First-principles data

HgGaO2 in C2/m
functional: HSE06 hybrid DFT
calculated least direct gap: 0.87 eV
calculated band gap with spin-orbit coupling: 0.77 eV

In32Sn7SeS32 in R3
functional: HSEsol
calculated least direct gap: 0.93 eV
density: 4.93 g/cm³

Hf2NbO2N3 in Cmcm
functional: HSE06 hybrid DFT
calculated least direct gap: 2.58 eV
calculated band gap with spin-orbit coupling: 2.59 eV
density: 8.09 g/cm³
energy above competing phases: 33 meV/atom

LiMgZn2GaO5 in C2
functional: HSE06 hybrid DFT
calculated least direct gap: 3.87 eV

GaTeBr in Pnnm
functional: HSE06 hybrid DFT
calculated least direct gap: 2.92 eV
calculated band gap with spin-orbit coupling: 2.65 eV

Li2ZnGaAlS5 in C2
functional: HSE06 hybrid DFT
calculated least direct gap: 4.24 eV

Fe8SnSe18 in P2_1/c
functional: HSE06 hybrid DFT
calculated least direct gap: 1.05 eV

CsRbSiTe3 in C2/m
functional: HSE06 hybrid DFT
calculated least direct gap: 1.87 eV

Al2TeO6 in P42/mnm
functional: HSE06 hybrid DFT
calculated least direct gap: 4.41 eV
density: 5.35 g/cm³
energy above competing phases: -124 meV/atom

BaBe3O4 in P-62c
functional: r2SCAN meta-GGA
calculated least direct gap: 4.87 eV

HfGeO4 in I41md
functional: HSE06 hybrid DFT
calculated least direct gap: 3.81 eV

Rb2Sr3Si4Te4O24 in R-3
functional: HSE06 hybrid DFT
calculated least direct gap: 5.47 eV

BeGeN2 in I-42d
functional: HSE06 hybrid DFT
calculated least direct gap: 4.53 eV
calculated band gap with spin-orbit coupling: 4.45 eV
density: 4.99 g/cm³
energy above competing phases: 6 meV/atom
experiment: BeGeN2 (Pmc21): band gap = 4.9 eV (powder, diffuse reflectance)

HgZn2Be2S5 in P2/c
functional: HSE06 hybrid DFT
calculated least direct gap: 3.09 eV

Bi4Cu4S9 in Pnma
functional: HSE06 hybrid DFT
calculated least direct gap: 1.55 eV
calculated band gap with spin-orbit coupling: 0.98 eV

Na2GeO3 in Cmc2_1
functional: HSE06 hybrid DFT
calculated least direct gap: 5.19 eV
calculated band gap with spin-orbit coupling: 4.97 eV

SrHgCd2GeS6 in Cc
functional: HSE06 hybrid DFT
calculated least direct gap: 2.75 eV
calculated band gap with spin-orbit coupling: 2.74 eV
density: 4.52 g/cm³
energy above competing phases: 32 meV/atom

λ-Ta2O5 in Pbam
functional: HSE06 hybrid DFT
calculated least direct gap: 3.75 eV
calculated band gap with spin-orbit coupling: 3.72 eV
experiment: Ta2O5 (Amm2): band gap = 4.0 eV (powder, diffuse reflectance)

chalcopyrite In0.5Al0.5As
functional: HSE06 hybrid DFT
calculated least direct gap: 1.58 eV
calculated band gap with spin-orbit coupling: 1.48 eV

Y2HfTe4S in Pnma
functional: HSE06 hybrid DFT
calculated least direct gap: 1.25 eV
calculated band gap with spin-orbit coupling: 1.00 eV

ScGaO3 in P6_3cm
functional: HSE06 hybrid DFT
calculated least direct gap: 5.11 eV

Li2GeSe3 in Cmc2_1
functional: HSE06 hybrid DFT
calculated least direct gap: 2.89 eV
calculated band gap with spin-orbit coupling: 2.48 eV

Bi2SF4 in Cmcm
functional: HSE06 hybrid DFT
calculated least direct gap: 2.98 eV
calculated band gap with spin-orbit coupling: 2.01 eV

K4CuAgBi2 in C2/m
functional: HSE06 hybrid DFT
calculated least direct gap: 1.64 eV
calculated band gap with spin-orbit coupling: 1.14 eV